crystal & space group & case & functional & remark & result & lab value \\
\hline
Ba2Ru7O18 & P-1 & - & r²SCAN & doubtful & lattice constant a 6.768 Å; lattice constant b 7.149 Å; lattice constant c 7.531 Å & - \\
Ga2Al2PAs3 & Cm & - & HSE & - & lattice constant a 11.26 Å; lattice constant b 7.961 Å; lattice constant c 9.747 Å; β of the conventional cell 125.3 ° & - \\
Zr7C2N5 & P-1 & point defect O_N (site 1 of 3), substitution level 1/10 & r²SCAN & - & lattice constant a 3.271 Å; lattice constant b 5.668 Å; lattice constant c 9.801 Å; mean distance from the doped site to its 6 nearest neighbours 2.383 Å; change in volume per atom 0.073 % & - \\
MnFe2Al & Fm-3m & substitutional vanadium on the Mn site, substitution level 1/8 & r²SCAN & not the ground state; doubtful & lattice constant a 5.840 Å; mean distance from the doped site to its 8 nearest neighbours 2.498 Å; change in volume per atom -0.067 % & - \\
Zr6CoIn2 & P-62m & - & r²SCAN & - & lattice constant a 8.106 Å; lattice constant c 3.405 Å; density 7.163 g/cm³; mean distance to the nearest neighbour 2.830 Å; mean distance from Zr to its 2 nearest neighbours 2.806 Å & - \\
VFe4Au & F-43m & point defect Hf_V, substitution level 1/4 & GGA-PBEsol & doubtful & lattice constant a 6.658 Å; mean distance from the doped site to its 16 nearest neighbours 2.821 Å; change in volume per atom 1.709 % & - \\
Ba2Zn2AsSbF2 & P4mm & - & r²SCAN & - & lattice constant a 4.335 Å; lattice constant c 9.711 Å & - \\
ZrAuZn2 & F-43m & point defect Cd_Zn (next to 4 Au and 4 Zn), substitution level 1/16 & r²SCAN & - & lattice constant a 6.492 Å; mean distance from the doped site to its 8 nearest neighbours 2.864 Å; change in volume per atom 1.038 % & - \\
Ge2MgSb7Te14 & P3m1 & intermediate defect pair & r2SCAN+rVV10 & - & lattice constant a 8.475 Å; lattice constant c 23.89 Å; shortest distance between the two Mg atoms 6.429 Å & - \\
CdAlSbTe & R3m & point defect Zn_Cd, substitution level 1/7 & r²SCAN & - & lattice constant a 4.447 Å; lattice constant c 22.10 Å; mean distance from the doped site to its 4 nearest neighbours 2.660 Å; change in volume per atom -1.389 % & - \\
chalcopyrite CuGaTe2 & - & - & r²SCAN & - & lattice constant a 6.031 Å; lattice constant c 12.02 Å & a = 6.019, c = 11.931 Å (polycrystal, 99% dense, powder XRD) \\
Ba3CaRu2O9 & P63/mmc & Mo substituting for Ru, 1 in 4 & r²SCAN & not the ground state & lattice constant a 5.928 Å; lattice constant c 14.35 Å; mean distance from the doped site to its 6 nearest neighbours 1.953 Å; change in volume per atom 0.746 % & - \\
Sr4N2HBr & R-3m & point defect O_N, substitution level 1/8 & r²SCAN & - & lattice constant a 3.860 Å; lattice constant c 40.85 Å; mean distance from the doped site to its 6 nearest neighbours 2.635 Å; change in volume per atom -0.815 % & - \\
Mg4Pd3Cu & C2/m & - & r²SCAN & - & lattice constant a 7.696 Å; lattice constant b 4.462 Å; lattice constant c 7.707 Å; density 6.375 g/cm³; mean distance to the nearest neighbour 2.718 Å; mean distance from Pd to its 8 nearest neighbours 2.728 Å & - \\
cubic perovskite BaFeO3 & - & point defect Al_Fe, substitution level 1/7 & r²SCAN & - & lattice constant a 3.940 Å; mean distance from the doped site to its 6 nearest neighbours 1.992 Å; change in volume per atom 0.091 % & - \\
RhAg2In & P4/mmm & - & r²SCAN & - & lattice constant a 3.937 Å; lattice constant c 4.375 Å & - \\